Computed values

Crystal  Space group  System  Method  Remark  Result  lab value
tetragonal AgInS₂  -  -  r2SCAN  -  mean atomic volume 24.6 Å^3/atom  volume 24.16 Å³/atom (diffraction)
MgZnO2  P-4m2  +2% biaxial strain in the (001) plane  PBEsol  -  lowest optical phonon frequency at Γ (imaginary shown as negative) 118.1 cm⁻¹; mean κ_lat (T = 300 K) 28.61 W/mK; lattice thermal conductivity perpendicular to the c axis at 300 K 32.41 W/mK; c-axis component of the lattice thermal conductivity tensor at 300 K 21.02 W/mK; Tr(κL)/3 at 300 K with zero isotopic mass variance 30.43 W/mK  -
trigonal CaMg₂PAs  P3m1, #156  -  r2SCAN  -  cell parameter a 4.286 angstrom; cell parameter along the c axis 7.037 angstrom; D_calc 2.885 g/cm^3; average distance from each atom to its closest neighbor 2.689 angstrom  -
tetragonal In₂Se₅  I4/m, #87  -  PBEsol  -  electron effective mass m* 0.18 m₀  -
hexagonal VIrCo  P6₃/mmc, #194  biaxially strained by -1.5% in the (0001) plane  PBEsol  -  density of states within about 0.2 eV of the Fermi energy 0.727 states/eV per atom; strain energy 12.00 meV/atom; half-trace of the in-plane stress tensor (compression negative) -10.72 GPa  -
Pb5S2Se3  R-3m  -  r2SCAN  doubtful  electron effective mass m* 0.16 m₀  -
monoclinic ZnTeO₄  P2/c, #13  biaxially strained by +2.4% in the (010) plane  r2SCAN  -  computed minimum vertical band gap 1.543 eV  -
Mo2Si3C5  R3m  -1.5% uniaxial strain along [0001], other dimensions held  PBEsol  -  density of states within about 0.2 eV of the Fermi energy 0.336 states/eV per atom; strain energy 3.744 meV/atom; σ_uniaxial (tensile > 0) -7.243 GPa  -